monoclinic In3GaTe2Se2 (space group Cm, No. 8), -1% uniaxial strain along [100] by PBE+D3(BJ) => calculated band gap 0.2 eV
CsGeCl3 (space group R3m) by DFT (PBEsol) => shear modulus (Hill average) 10.34 GPa, Young's modulus (Hill average) 24.68 GPa, elastic constant C11 27.08 GPa, elastic constant C12 5.61 GPa, elastic constant C13 8.37 GPa, elastic constant C33 21.96 GPa
H3OCl, two-dimensional (2D) nanosheet by rSCAN => electron affinity 1.8 eV
tetragonal FeCo2Ni (space group P4/mmm, No. 123), +2% uniaxial strain along [100] by DFT (LDA) => volume 10 Å³ per atom
Mg2SSe (space group R-3m), +2.4% biaxial strain in the (11-20) plane, other dimensions held by PBEsol+D3(BJ) (remark: without LO-TO splitting) => highest zone-center phonon 351 cm⁻¹
PtSSe, two-dimensional (2D) nanosheet, +2.4% biaxial strain in its plane by CHGNet 0.3.0 (machine-learned potential) => energy relative to the unstrained cell 5.497 meV/atom, mean in-plane stress, positive in tension 0.905 N/m
SrHfO3 (space group I4/mcm), on the lattice of SrTiO3 by DFT (PBE) => calculated band gap 4.5 eV; vs measured: unstrained SrHfO3 (cubic perovskite, Pm-3m): band gap = 6.1 eV
rhombohedral RhCu (space group R-3m, No. 166) by DFT (PBEsol) => volume 13 Å³ per atom
calcite-type ScBO3 (space group R-3c) by DFT (PBEsol) => volume 10 Å³ per atom; vs measured: volume = 9.93 Å³/atom (diffraction)
rhombohedral Mg3Al2O6 (space group R3m, No. 160), +0.8% biaxial strain in the (0001) plane by DFT (PBEsol) => volume 11 Å³ per atom
monoclinic CdAl4O7 (space group C2/c, No. 15) by rSCAN (remark: doubtful) => hole mass (harmonic mean over directions) 1.654 m_e
A15 V3Pb (space group Pm-3n) by DFT (PBEsol) => volume 15 Å³ per atom; vs measured: volume = 15.04 Å³/atom (diffraction)
monoclinic NaH4GaO4 (space group P2/m, No. 10) by PBE+D3(BJ) => mean distance from the Na site to its 6 nearest neighbours 2.355 Å
monoclinic Ru2RhCo (space group P2/m, No. 10) by DFT (LDA) => lattice constant a 4.478 Å, lattice constant b 2.607 Å, lattice constant c 4.499 Å, density 12.19 g/cm³, mean distance to the nearest neighbour 2.591 Å, β of the conventional cell 109.3 °
orthorhombic Sc3GaN4 (space group Pmmm, No. 47) by hybrid DFT (HSE06) => calculated smallest direct gap 1.564 eV
hexagonal W3ReS4Se4 (space group P-6m2, No. 187) by DFT (LDA) => density of states within about 0.4 eV of the Fermi level 0.234 states/eV per atom, spin polarisation near the Fermi level 7.90 %, largest spin moment on one atom 0.220 μB
cubic CoNi3Si8 (space group Pm-3m, No. 221) by DFT (PBEsol) => lattice constant a 5.356 Å, density 4.969 g/cm³, mean distance to the nearest neighbour 2.308 Å, shortest distance from Co to its first shell of neighbours 2.302 Å, longest distance from Co to its first shell of neighbours 2.302 Å
Ga3NO3 (space group R-3m), +1% uniaxial strain along [11-20] by CHGNet 0.3.0 (machine-learned potential) => volume 11 Å³ per atom
trigonal TaV5C4Si2 (space group P-3m1, No. 164) by DFT (LDA) => formation energy -0.6 eV per atom
monoclinic HfZrTi2Mo2N6 (space group Pm, No. 6), -2% biaxial strain in the (001) plane by PET-OMAD-S (machine-learned potential) => volume 10 Å³ per atom
monoclinic Ti3IrSi4 (space group Pm, No. 6) by PET-OMat-S (machine-learned potential) => bulk modulus 157 GPa
hexagonal Sr3PBi (space group P-6m2, No. 187) by PET-OMat-S (machine-learned potential) (remark: without LO-TO splitting) => highest zone-center phonon 226 cm⁻¹
rock-salt AgCl (space group Fm-3m, No. 225) by DFT (LDA) => static dielectric constant 12; vs measured: static permittivity = 11.15 (295 K)
orthorhombic La4N2O3 (space group Pnnm, No. 58) by DFT (PBE) => lowest optical phonon at the zone centre (negative if imaginary) 12.32 cm⁻¹
trigonal WMoS3Se (space group P3m1, No. 156) by DFT (r2SCAN) (remark: doubtful: it includes the strain energy of another functional's geometry) => formation energy -0.9 eV per atom
Mg2CdO3 (space group C2/m) by DFT (LDA) (remark: doubtful) => hole mass (harmonic mean over directions) 1.721 m_e
orthorhombic In2GaAs2Sb (space group Imm2, No. 44) by DFT (r2SCAN) => formation energy -0.3 eV per atom
trigonal B3NPAs (space group P3m1, No. 156) by PET-OMAD-S (machine-learned potential) => volume 10 Å³ per atom
rhombohedral PbAs2O2Te2 (space group R-3m, No. 166) by PBE+rVV10L (remark: doubtful) => electron effective mass 0.16 electron masses
Ta2As3P (space group Cm), +2% uniaxial strain along [001] by DFT (PBEsol) => lattice constant a 9.213 Å, lattice constant b 3.320 Å, lattice constant c 7.851 Å, density 9.846 g/cm³, mean distance to the nearest neighbour 2.567 Å, shortest distance from As to its first shell of neighbours 2.416 Å
orthorhombic SnO (space group Cmc2_1, No. 36), at 3 GPa by PBE+D3(BJ) => volume 16 Å³ per atom; vs measured: SnO (Cmc21) at ambient pressure: volume = 19.88 Å³/atom (diffraction)
ZrTiTe4, sheet, +1.5% biaxial strain in its plane by DFT (PBEsol) => work function 4.9 eV